Task: estimate the RS-DDH result for C9H9ClO3 (space group P21) (at 1.5 GPa).
Answer: computed direct band gap 5.728 eV

Q: What does HSE06+D3 give for C14H12Cl6Si2 (space group P-1) (+1.5% (001) biaxial strain)?
A: The computed direct band gap is 5.266 eV.

Task: estimate the PBEsol result for CuCNS (space group P63mc).
Answer: computed direct band gap 2.296 eV
In experiments on CuCNS (rhombohedral beta-CuCNS, R3m), the smallest direct gap is 3.84 eV (film, UV-vis absorption).

Q: What does r2SCANh give for Ag2Mo2O7 (space group P-1) (+1% biaxial strain in the (100) plane)?
A: The computed direct band gap is 3.136 eV.
As measured, unstrained Ag2Mo2O7 (P-1) has a smallest direct gap of 2.71 eV (diffuse reflectance).

Task: estimate the GW (G₀W₀@HSE06) result for Mg2Zn6SeSTe6 (space group Cm) (in the Cd2Zn6SeSTe6 lattice).
Answer: computed direct band gap 2.587 eV

Q: What does LDA give for ilmenite CdTiO3 (space group R-3) (at 6 GPa)?
A: The computed direct band gap is 3.222 eV.
When CdTiO3 (R-3) is measured, the band gap is 3.98 eV (film, 125.07 nm, UV-Vis transmission).

Q: What does DD-RSH-CAM give for SrMgSn2O6 (space group R3) (in the MgCdSn2O6 lattice)?
A: The computed direct band gap is 5.995 eV.

Task: estimate the HSE12s result for C10H7N3 (space group P-1) (+2.4% (010) biaxial strain).
Answer: computed direct band gap 3.166 eV

Task: estimate the HSE06 result for carbon dioxide (space group P4_2/mnm) (at a pressure of 4 GPa).
Answer: computed direct band gap 9.082 eV

Task: estimate the DD-PBE0 result for nitrogen (space group P6_3/mmc) (at a pressure of 0.5 GPa).
Answer: computed direct band gap 14.06 eV and median optical excitation energy 19.19 eV
Measurements on N2 (Pa-3) find an optical gap of 8.5 eV (film, 6 K, VUV absorption).

Q: What does HSE06 give for Li5PS4Cl2 (space group Amm2)?
A: The computed direct band gap is 3.915 eV.

Task: estimate the r2SCAN result for Pb2Cd3Se3Te2 (space group R3m) (in the Hg2Cd3Se3Te2 lattice).
Answer: computed direct band gap 1.248 eV

Q: What does PBEsol give for Y2ZnSnO6 (space group C2/m) (at 7.5 GPa)?
A: The computed direct band gap is 2.819 eV.

Q: What does LDA give for Al2WO6 (space group P-31m)?
A: The computed direct band gap is 2.943 eV.

Q: What does GW (G₀W₀@HSE06) give for Ag2ScAlS2Te2 (space group C2) (in the Ag2AlGaS2Te2 lattice)?
A: The computed direct band gap is 2.561 eV.

Task: estimate the PBE0 result for AgCu2PS4 (space group I-42m).
Answer: computed direct band gap 3.413 eV

Task: estimate the r2SCAN result for Ca8Te3SeH8 (space group C2/m).
Answer: computed direct band gap 1.763 eV

Q: What does HSE06@PBE give for SnC (space group P3m1)?
A: The computed direct band gap is 1.624 eV.

Task: estimate the HSE06+D3 result for CdSbO2F (space group P2_1/m) ([010] axis strained uniaxially by +2%).
Answer: computed direct band gap 3.230 eV, reciprocal of the direction-averaged inverse hole effective mass 0.856 m0, elastic strain energy 1.974 meV per atom and uniaxial tensile stress (negative in compression) 2.004 GPa

Q: What does M05-2X give for C52H62Si2 (space group P-1) (at 3 GPa)?
A: The computed direct band gap is 2.347 eV.

Task: estimate the GW (G₀W₀@r2SCAN) result for lithium orthoniobate (space group I-43m).
Answer: computed direct band gap 6.331 eV

Q: What does GW (G₀W₀@LDA) give for rhombohedral perovskite potassium niobate?
A: The computed direct band gap is 4.506 eV.

Task: estimate the HSE06+D3 result for C6Br6 (space group P21/c) (-0.75% biaxial strain in the (100) plane).
Answer: computed direct band gap 3.678 eV, reciprocal of the direction-averaged inverse hole effective mass 2.236 m0, elastic strain energy 0.145 meV per atom and avg. in-plane stress (+ = tension) -0.090 GPa

Task: estimate the HSE06 result for CdZn3S3Se (space group Cm).
Answer: computed direct band gap 2.636 eV

Q: What does LDA give for C5H8NO3PS (space group P2_1/c)?
A: The computed direct band gap is 2.321 eV.

Task: estimate the r2SCAN+rVV10 result for Mg2AlBiO6 (space group R3).
Answer: computed direct band gap 2.362 eV

Task: estimate the HSE06 result for CaMg5As4 (space group P-3m1) (-1% (0001) biaxial strain).
Answer: computed direct band gap 2.130 eV, reciprocal of the direction-averaged inverse hole effective mass 0.254 m0, elastic strain energy 1.816 meV per atom and avg. in-plane stress (+ = tension) -1.433 GPa

Q: What does DD-PBE0 give for InAl11O17 (space group P6_3/mmc) (-1% (10-10) biaxial strain)?
A: The computed direct band gap is 6.056 eV.

Q: What does PBEsol+D3(BJ) give for SbGaO2Se (space group P4mm) (+1.5% (001) biaxial strain)?
A: The computed direct band gap is 1.381 eV.

Q: What does rVV10 give for C20H28Se4 (space group P-1) (on the lattice of C20H28S4) (remark: doubtful: the cell isn't fully relaxed)?
A: The computed direct band gap is 0.790 eV.

Q: What does SCAN give for NiGeO2 (space group P4/nmm) (remark: doubtful: the gap is so narrow that the bands may be crossed or inverted)?
A: The computed direct band gap is 0.097 eV.

Q: What does MGGAC give for Cs2MgIBr3 (space group Immm) (at 1.5 GPa)?
A: The computed direct band gap is 5.282 eV.